Calculated properties

Formula  Symmetry  System  Functional  Result  experiment
beta-CuCNS  No. 160  -1% biaxial strain in the (10-10) plane  DFT (PBEsol)  volume 16 Å³/atom  unstrained CuCNS (Pbca): volume 16.53 Å³/atom (diffraction)
BaSbTe2F  P21/c  -  SevenNet-l3i5+D3(BJ) (machine-learned potential)  lowest optical phonon at the zone centre (negative if imaginary) 17.35 cm⁻¹  -
MoIr₅  No. 65  -  DFT-LDA  density of states within about 0.2 eV of the Fermi level 0.734 states/eV per atom  -
CaHgPH  No. 186  -  AM05  computed band gap 0.7 eV  -